First-principles data

Compound  Space group  Case  experiment  Method  Remark  Result
ordered Ga₀.₂₅Al₀.₇₅As₀.₂₅Sb₀.₇₅  P3m1  +2.4% axial strain in the [0001] direction  -  PET-OMAD-S (machine-learned potential)  -  volume 27.9 Å^3/atom
YGaH₆  R3̄m  -  -  WC  -  average DOS within approximately ±0.2 eV of the Fermi level 0.096 states/eV per atom
Mg₃VO₄  P2/c  -3.6% biaxial strain parallel to (100)  -  PBEsol+DMFT  -  largest lasting magnetic moment of any d shell in the paramagnetic regime 2.885 μB; largest instantaneous d-electron local moment 2.969 μB
RuPt₅  Cmmm  -  -  SOGGA11  -  average DOS within approximately ±0.2 eV of the Fermi level 1.538 states/eV per atom
CaAg₂Ge₂  I4/mmm  -2% axial strain in the [110] direction  -  PET-MAD-S 1.6 (machine-learned potential)  -  strain-induced change in total energy 1.678 meV/atom; uniaxial stress (+ tensile, − compressive) -1.357 GPa
Fe₆ZnGe  P4/mmm  +1.6% biaxial strain parallel to (001)  -  PBEsol+SOC  -  net spin moment 1.75 μB/atom
AuPd₄  I4/mmm  -  -  PET-MAD-S 1.6 (machine-learned potential)  without LO-TO splitting  top zone-centre optical mode 185 cm^-1
MnPd5  Cmmm  -  -  HSE06  -  calculated bandgap 0.00 eV
Al6N5P  P31m  -  -  EV93  -  ⟨ε_∞⟩ 5.344; directionally averaged long-wavelength refractive index 2.312; birefringence (n_e − n_o) 0.084
tricalcium tungstate  C2/m  -3% axial strain in the [100] direction  unstrained Ca3WO6 (P21/c): band gap = 3.6 eV (powder, diffuse reflectance)  HSE06  -  calculated bandgap 4.62 eV
HfPt₅Al  P4/mmm  -  -  SevenNet-0 (machine-learned potential)  -  volume 16.7 Å^3/atom
palladium selenate  C2/c  -  -  EV93  -  calculated lowest direct band-gap energy E_dir 1.601 eV
hafnium oxide  C2/m  -  HfO2 (phase not stated): electronic permittivity = 4 (from refractive index squared), refractive index = 1.95 (infrared)  BLYP  -  ⟨ε_∞⟩ 3.882; directionally averaged long-wavelength refractive index 1.970
K₄Na₂PBi  P6̄m2  -  -  r²SCAN  -  calculated bandgap 0.41 eV
Ti₂CSi MAX phase  -  +1.5% biaxial strain in (0001), no Poisson relaxation  -  mBEEF  -  calculated bandgap 0.00 eV
Rb2AuAgSe2  C2/m  -  -  r²SCAN  -  electron band mass 0.36 m0
Ga3BP4  R3m  -1% uniaxial strain along [0001]  -  BEEF-vdW  -  volume 18.6 Å^3/atom
ordered Cs₂Te₀.₅Se₀.₅S₂  Cm  -  -  SevenNet-l3i5 (machine-learned potential)  -  volume 39.4 Å^3/atom
Sn₃P₄  P4̄3m  -  -  r²SCAN  -  harmonic average of the effective mass of holes over crystal directions 0.407 m0
Sc₂YAlN₄  P3m1  -  -  r²SCAN  -  volume 13.9 Å^3/atom
CuIn₂  P4/mmm  -  -  AM05  -  formation energy per atom 0.08 eV atom⁻¹
Ag3Ga  Pm-3m  -  -  optPBE-vdW  without LO-TO splitting  top zone-centre optical mode 146 cm^-1
antimonselite (antimony selenide)  -  +1% axial strain in the [001] direction  Sb2Se3 (Pnma): highest zone-centre phonon = 213 cm⁻¹ (at 300 K, by Raman spectroscopy, on a single crystal)  HSE06+D3  without LO-TO splitting  top zone-centre optical mode 242 cm^-1
B2Al2P3Sb  R3m  -  -  LDA  -  volume 16.5 Å^3/atom